Rb4WO5 (I4); DFT-HSE06; average volume per atom: 21 Å³/atom
AlHfTa (P63/mmc), in the HfZrAl lattice; MACE-MPA-0 (machine-learned potential); bulk modulus K: 81 GPa
S4TiW (P-6m2); r2SCAN+D3(BJ); bulk modulus K: 56 GPa
Al3Cu3Ir2 (P3m1), +1% isotropic strain within the (0001) plane; revTPSS; electronic density of states near the Fermi level (within about 0.2 eV): 0.318 states/eV per atom
Co3CuTaW (R3m); DFT-r2SCAN; magnetization M: 1.1 μB per atom
C8H2Cl4O4 (C2/m), at 1.5 GPa; GW (G0W0 from PBEsol); computed energy gap: 5.6 eV
CO2 (P42/mnm); LC-ωPBE; computed lowest direct band-gap energy E_dir: 14.60 eV
CGe (R3m); DFT-PBEsol; formation energy: 0.4 eV atom⁻¹
Au2Pd6V (C2/m), +3% [001]/[010] shear strain; DFT-HSE06; magnetization M: 0.2 μB per atom
ErNbO6Pb2 (Fm-3m); MACE-MPA-0 (machine-learned potential); formation energy: -2.4 eV atom⁻¹
NbPt (Pm-3m); DFT-r2SCAN; crystallographic density Dx: 14.14 g/cm^3; average nearest-neighbor distance: 2.800 Å; unit-cell edge length a: 3.234 Å; mean distance between the niobium site and the 8 closest atoms: 2.800 Å
C12H16NiO2S8 (P-1); PET-MAD-S 1.6+D3(BJ) (machine-learned potential); average volume per atom: 12 Å³/atom [measured: volume 12.35 Å³/atom (150 K, diffraction)]
BaOsFeO6 (P-31m); MS-B86bl (remark: doubtful: it includes the strain energy of another functional's geometry); energy relative to the P312 ordering: 85.16 meV per atom
HgGaBr4 (P-1), +4.5% biaxial strain in the (001) plane, other dimensions held; rev-vdW-DF2; energy relative to the unstrained structure: 7.035 meV per atom; average in-plane stress (tensile positive): 0.765 GPa
hexachlorobenzene (C6Cl6); PET-MAD-S 1.6+D3(BJ) (machine-learned potential); formation energy: -0.2 eV atom⁻¹ [measured: formation enthalpy -0.1102 eV/atom (298 K, quoted from CRC Handbook)]
Al7NiRh2Ru4 (C2/m), at 3 GPa; SOGGA; electronic density of states near the Fermi level (within about 0.4 eV): 0.336 states/eV per atom